bertrandite Be4Si2O7(OH)2: theory against experiment

Density. Calculations give 2.66 g/cm³ with r2SCAN+rVV10 and 2.62 g/cm³ with r2SCAN. Experiment gives 2.61 g/cm³ (bertrandite, calculated from X-ray cell), 2.6 g/cm³ (bertrandite, from specific gravity) and 2.603 g/cm³ (bertrandite, natural mineral, water content above ideal).

Volume. Calculations give 9.05 Å³/atom with PBEsol, at 300 K with vibrations, on the crystal relaxed again in that, 8.85 Å³/atom with PBE+D3, 8.97 Å³/atom with PBE0, 9.07 Å³/atom with AM05, 8.89 Å³/atom with r2SCAN, 8.89 Å³/atom with PBEsol, 8.91 Å³/atom with optB86b-vdW, 8.49 Å³/atom with LDA, 9.09 Å³/atom with revTPSS, 9.23 Å³/atom with PBE, 8.75 Å³/atom with HSEsol, 9.04 Å³/atom with r2SCAN, at 300 K with vibrations, 8.85 Å³/atom with r2SCANh and 8.98 Å³/atom with HSE06. Experiment gives 8.94 Å³/atom (diffraction).

Bulk modulus. Calculations give 78.7 GPa with r2SCAN0, 75.1 GPa with HSE06+D3, 78.6 GPa with vdW-DF2, 71.1 GPa with LDA, 73 GPa with r2SCAN+D4, Reuss's bound, as under hydrostatic pressure, 73.1 GPa with PBE, 78.7 GPa with HSE06, 78.2 GPa with PBE0, 74.2 GPa with r2SCAN, Reuss's bound at 300 K, 75.4 GPa with r2SCAN, 75.6 GPa with PBE0, Reuss's bound, as under hydrostatic pressure, 66 GPa with PBEsol, 70.6 GPa with PBE, Reuss's bound, as under hydrostatic pressure and 72.6 GPa with r2SCAN+D3, Reuss's bound, as under hydrostatic pressure. In the lab it is 70 GPa (bertrandite, single crystal, isothermal, static compression).